DFT results

CoNiAl2 (P3m1) by EAM (force field) (remark: doubtful: it relaxed to a cell whose proportions differ from the given one's by over 8%; without LO-TO splitting) -> highest Γ-point phonon frequency 315 cm-1
ordered AlTe0.5Se0.5 (R3m, #160) by PBE+D3(BJ) (remark: without LO-TO splitting) -> highest Γ-point phonon frequency 447 cm-1
CoCu (Pmm2, #25) by MEAM (force field) (remark: without LO-TO splitting) -> highest Γ-point phonon frequency 259 cm-1
Cs2BaSnI6 (P4/m, #83) by PET-OMat-S (machine-learned potential) (remark: without LO-TO splitting) -> highest Γ-point phonon frequency 129 cm-1
RbNi2As2 (I4/mmm, #139) by PBE (remark: without LO-TO splitting) -> highest Γ-point phonon frequency 251 cm-1
BaCuTeF (P4/nmm, #129) by LDA (remark: without LO-TO splitting) -> highest Γ-point phonon frequency 258 cm-1
ordered W0.75Mo0.25O3 (P4, #75), under biaxial strain of -1% in the (100) plane by PET-OMat-S (machine-learned potential) (remark: without LO-TO splitting) -> highest Γ-point phonon frequency 1012 cm-1
rock-salt ScN (Fm-3m, #225) by PBE (remark: without LO-TO splitting) -> highest Γ-point phonon frequency 282 cm-1; vs measured: ScN (Fm-3m): highest zone-centre phonon 340.7 cm⁻¹ (film, spectroscopic ellipsometry)
Cd2HgS2Se (Imm2, #44) by PET-OMat-S (machine-learned potential) (remark: without LO-TO splitting) -> highest Γ-point phonon frequency 262 cm-1
Al4P3Sb (R3m) by PBEsol (remark: without LO-TO splitting) -> highest Γ-point phonon frequency 438 cm-1
ordered Hf0.5Zr0.25Ti0.25S2 (I-42m, #121) by PBEsol (remark: without LO-TO splitting) -> highest Γ-point phonon frequency 399 cm-1
ordered Hf0.5Ti0.5S2 (P-4m2, #115) by MACE-MPA-0 (machine-learned potential) (remark: without LO-TO splitting) -> highest Γ-point phonon frequency 329 cm-1